Simulation summary

| compound | space group | system | method | formation energy [eV per atom] | measured |
|---|---|---|---|---|---|
| TiO2 | C2/m | - | DFT (r2SCAN) | -3.29 | TiO2 (TiO2 type): formation enthalpy = -945 kJ/mol |
| triclinic Sr3Y68U2Mo11O144 | P-1 | - | DFT (r2SCAN) | -3.54 | - |
| monoclinic IrPdAs4 | P21/c | - | r²SCAN+rVV10 | -0.41 | - |
| Ca2ScAlO5 | Pnma | - | hybrid DFT (HSE06) | -3.25 | - |
| tetragonal K2PdSi5S12 | P4/mbm | - | DFT (r2SCAN) | -0.92 | - |
| triclinic Ti30WMo6N39 | P1 | - | DFT (r2SCAN) | -1.64 | - |
| β-uranyl sulfate | - | - | DFT (r2SCAN) | -2.34 | formation enthalpy = -1845.6 kJ/mol (β, 298.15 K, solution calorimetry) |
| monoclinic BiSb3S6 | P21/m | - | r²SCAN+rVV10 | -0.35 | - |
| Mo6NiZn3N2 | P21 | - | DFT (r2SCAN) | -0.23 | - |
| rhombohedral Bi11Te10Se4Cl6 | R-3m | - | r²SCAN+rVV10 | -0.54 | - |
| monoclinic Li4Ba3Cu2Ge2SiS12 | C2 | - | DFT (r2SCAN) | -1.33 | - |
| Be3SiO | C2/c | - | r²SCAN+rVV10 | -0.83 | - |
| NbBO4 | I41/amd | - | r²SCAN+rVV10 | -2.86 | - |
| hexagonal LaScGe | P-62m | - | DFT (r2SCAN) | -0.79 | - |
| T-yttrium tantalate | - | - | DFT (r2SCAN) | -3.55 | YTaO4 (M' monoclinic, P2/c): formation enthalpy = -2067 kJ/mol (powder, 298 K, oxide melt solution calorimetry with literature oxide enthalpies) |
| NiZn2 | Pnma | - | DFT (r2SCAN) | -0.19 | - |
| Cs2Cu3O4 | C2/m | - | r²SCAN+U+rVV10 | -1.03 | - |
| trigonal Al23O7 | P3m1 | - | r²SCAN+rVV10 | -1.21 | - |
| cubic Y4Cd3F18 | I-43m | - | DFT (r2SCAN) | -3.71 | - |
| trigonal TlPa2O6 | P-3m1 | - | r²SCAN+rVV10 | -3.17 | - |
| rhombohedral InTiS2 | R-3m | without spin polarization | DFT (r2SCAN) | -1.19 | - |
| monoclinic CaBiZnVO6 | P21 | - | DFT (r2SCAN) | -2.22 | - |
| triclinic Y6SiTe7 | P-1 | - | r²SCAN+rVV10 | -1.57 | - |
| Hf2Zr3Ge5 | I4/mmm | - | DFT (r2SCAN) | -0.79 | - |